Simulation summary

hybrid DFT (HSE06) gives a nanosheet of GeSSe (isotropic in-plane strain of +1.6%) (remark: doubtful) an E_vac − E_CBM of 5.35 eV.
PBE+D3(BJ) gives PbGeBi2 in R3m (remark: doubtful: it relaxed to a cell whose proportions differ from the given one's by over 8%) a cell volume per atom of 30.1 Å^3/atom.
DFT-PBE gives rock-salt MgS in Fm-3m (-1.5% biaxial strain in the (001) plane) a frequency of the lowest Γ-point optical mode (negative values denote imaginary frequencies) of 199.0 cm⁻¹, an average high-frequency dielectric constant of 5.371, a long-wavelength index of refraction (isotropic average) of 2.318 and an optical birefringence (extraordinary minus ordinary) of 0.013. In experiments on unstrained MgS (Fm-3m), the refractive index is 2.271 (at 589 nm, 298 K). In experiments on unstrained MgS (rock-salt, Fm-3m), the electronic permittivity is 5.11.
PBE+D3(BJ) gives defect chalcopyrite cadmium gallium selenide in I-4 a cell volume per atom of 25.5 Å^3/atom. Experimentally, it has a volume of 25.28 Å³/atom (diffraction).
hybrid DFT (HSE06) predicts that BiSbTe3 in Cm has a calculated band gap of 0.40 eV.
DFT (r2SCAN) gives ordered PbZr0.5Ti0.5O3 in I4/m a calculated minimum direct band gap of 2.633 eV.
PBE+D3(BJ) gives niobium pentachloride (NbCl5) in Cmcm a mass density of 2.888 g cm⁻³, an average nearest-neighbour interatomic distance of 2.478 Å, a unit-cell parameter a of 4.390 Å, a lattice parameter b of 12.63 Å, a c lattice constant of 11.21 Å and a minimum nearest-neighbour distance for Nb of 2.290 Å. Measurements on NbCl5 (C2/m) find a density of 2.75 g/cm³ (298 K).
DFT-PBEsol predicts that Mn2PAs in Pmn21 (-3% biaxial strain in the (001) plane) (remark: doubtful) has a strain energy of 23.07 meV/atom.
PBEsol0 gives ordered Hg0.8Cd0.2Se0.2Te0.8 in R3m a calculated band gap of 0.48 eV.
DFT-PBEsol predicts that sodium hydride (NaH) in Fm-3m (+2.4% uniaxial strain parallel to [001]) has a static k value of 9.9.
DFT-PBE predicts that a sheet of WTaS2Te2 has a density of states within about 0.2 eV of the Fermi energy of 0.615 states/eV per atom.
DFT-PBE gives CoHoTbGe2 in C2/m a unit-cell parameter a of 10.46 Å, a lattice parameter b of 4.187 Å, a c lattice constant of 10.21 Å and a lattice angle β of the conventional cell of 117.6 degrees.
DFT-PBEsol gives TiZrHfN3 in C2/m a density of states within about 0.4 eV of the Fermi energy of 0.308 states/eV per atom.
revPBE gives TaVCN in Pmm2 (at 4 GPa) a density of states within about 0.2 eV of the Fermi energy of 0.725 states/eV per atom and a Fermi velocity averaged over the Fermi surface of 2.604 10⁵ m/s.
rev-vdW-DF2 gives tin telluride (SnTe) in Cmcm (-0.5% uniaxial strain parallel to [100]) a strain energy of 0.107 meV/atom and a uniaxial stress (+ tensile, − compressive) of -0.219 GPa.
DFT (r2SCAN) gives ordered BaZr0.5Ti0.5O3 in Fm-3m (pressure: 5 GPa) a unit-cell parameter a of 8.121 Å, a mass density of 6.321 g cm⁻³ and an average nearest-neighbour interatomic distance of 2.163 Å.